ScHfSb (space group P4/nmm, #129) | HSE06 | density of states within about 0.4 eV of the Fermi level 0.603 states/eV per atom
Ga2PSb (space group C2/m), (010) surface, 5.5 Å film | PBEsol | work function 4.2 eV
gamma-MoC (space group P-6m2), Mg substituting for Mo, 1 in 18 | PBEsol+DMFT | largest lasting moment of a d shell in the paramagnet 0.075 μB | largest instantaneous moment of a d shell 1.713 μB
MgAu7Al2 (110) (space group I4/mmm, #139), thickness t = 8.5 Å | PBEsol | density of states within about 0.2 eV of the Fermi level 0.294 states/eV per atom
Rb2HOCl (010) (space group P21/m, #11), thickness t = 6.6 Å | HSE06 | distance between the film's outermost nuclei 5.620 Å | shortest distance between two atoms 0.961 Å
Lu2SiO5 (space group P21/c, #14), substitutional Ce on the Lu site (site 2 of 2), 1 out of 8 | r²SCAN | calculated widest gap near the Fermi level 3.541 eV | calculated gap between filled and empty levels 1.095 eV; vs experiment: undoped Lu2SiO5 (C2/c): optical gap 6.6 eV (8 K)
Ag5Cu3 (space group Pmm2, #25), substitutional In on the Ag site (next to 7 Ag and 6 Cu), 1 out of 20 | PBEsol | density of states within about 0.4 eV of the Fermi level 0.288 states/eV per atom
AlGa3Ti2O10 (space group Cm, #8) | r²SCAN | formation energy -2.7 eV per atom
Ta3W2Ru (101) (space group P4/mmm, #123), thickness t = 12.1 Å | optB88-vdW | work function 4.0 eV
Nb3Au2 (space group I4/mmm, #139) | LDA (VWN) | density of states within about 0.4 eV of the Fermi level 0.657 states/eV per atom
SrBi2O4 (space group R-3m, #166) | HSE06+D3 | electron effective mass 1.70 electron masses
Pd6Sb2P (10-10) (space group P-62m, #189), thickness t = 6.0 Å | r²SCAN | density of states within about 0.2 eV of the Fermi level 0.323 states/eV per atom
ThOPo (space group P4/nmm, #129) | HISS | calculated smallest direct gap 1.447 eV | hole mass (harmonic mean over directions) 0.302 m_e
V3Rh5 (space group Amm2, #38) | MACE-MPA-0 (machine-learned potential) | formation energy -0.4 eV per atom
LaAgZn2 (space group Pnma, #62) | HSE06 (remark: doubtful: it includes the strain energy of another functional's geometry) | formation energy -0.3 eV per atom
Ga4SnSb2Te (space group Fmm2, #42) | MACE-MPA-0+D3(BJ) (machine-learned potential) | bulk modulus 49 GPa
TaV2Fe3 (101) (space group P4/mmm, #123), thickness t = 10.7 Å | r2SCAN+rVV10 | work function 4.0 eV
Nb6WPd (100) (space group I4/mmm, #139), thickness t = 4.6 Å | r²SCAN | surface energy 2.3 J/m²
SrAuBi (11-20) (space group P63mc, #186), thickness t = 7.2 Å | HSEsol+SOC (remark: doubtful: the k-points may have missed a band edge, or a crossing of bands) | ionization energy 3.9 eV
Nb5Bi (space group Cmmm), (100) surface, 4.6 Å film | HSE06 (remark: doubtful) | density of states within about 0.2 eV of the Fermi level 0.601 states/eV per atom
TaMoCuAl8 (space group Cm, #8), neutral Al vacancy defect (next to 8 Al, 1 Mo and 3 Ta), 33-atom supercell | HSE06 | density of states within about 0.4 eV of the Fermi level 0.236 states/eV per atom
Ti2Sn3S6Se4 (space group P3m1, #156), substitutional As on the Se site (site 1 of 4), 1 out of 12 | r2SCAN+D3(BJ) | substitution energy 1.7 eV
Al2CO (110) (space group I-42d, #122), thickness t = 4.7 Å | PBEsol | ionization energy 4.9 eV
Cs2KCrBr6 (space group Fm-3m, #225) | PBEsol (remark: without LO-TO splitting) | highest zone-center phonon 263 cm⁻¹